DFT results

Mg3HgO4 (Pmn2_1) was studied in HSE06, where its volume equals 13 Å³/atom. Sc3P2S (Immm) was studied in r2SCAN, where its volume equals 18 Å³/atom. V2Si (Pnma) was studied in r2SCAN, where its volume equals 13 Å³/atom. Within r2SCAN+U, Na2MnGeO4 (Pc) is found to have a volume of 14 Å³/atom. Within r2SCAN, rhombohedral NdAl3(BO3)4 is found to have a volume of 9 Å³/atom. Within r2SCAN, Zn2NiTa2O8 (C2/c) is found to have a volume of 11 Å³/atom. Within r2SCAN, LiSmMo2O8 (P2/c) is found to have a volume of 12 Å³/atom. Within r2SCAN, K2Hg3Ge2Se8 (Aea2) is found to have a volume of 30 Å³/atom. In experiments on it, the volume is 28.50 Å³/atom (diffraction). Within r2SCAN, β-HfMo2O8 is found to have a volume of 13 Å³/atom. CuHg2AlSe4 (I-42m) was studied in r2SCAN+rVV10, where its volume equals 25 Å³/atom. Cu6CoO8Cl (Fm-3m) was studied in r2SCAN+U, where its volume equals 11 Å³/atom. Within r2SCAN, Zr3Tc2Zn (P4/mmm) is found to have a volume of 18 Å³/atom. Within rev-vdW-DF2, InSe3 (P1) is found to have a volume of 29 Å³/atom. Within r2SCAN, LaCu6Si2 (P4/mmm) is found to have a volume of 15 Å³/atom. KBrO4 (I41/a) was studied in HSE06, where its volume equals 17 Å³/atom. Measurements on KBrO4 (Pnma) find a volume of 16.50 Å³/atom (diffraction). AsPO5 (P2_12_12_1) was studied in r2SCAN, where its volume equals 11 Å³/atom. In experiments on it, the volume is 11.14 Å³/atom (diffraction).